First-principles data

- O4 S1 Sc4 Se1 (space group Pmmn): r2SCAN+rVV10 volume per atom 13.8 Å^3/atom
- Ge1 Ni1 Th1 (space group P6_3/mmc): r²SCAN volume per atom 20.0 Å^3/atom
- chalcopyrite copper aluminum disulfide: HSE06+D3 volume per atom 17.9 Å^3/atom; vs observed: volume 18.38 Å³/atom (diffraction)
- H2Si2O3 (hydrogen silsesquioxane) (space group P321): r2SCAN+rVV10 volume per atom 14.3 Å^3/atom; vs observed: H2Si2O3 (R-3): volume 13.20 Å³/atom (diffraction)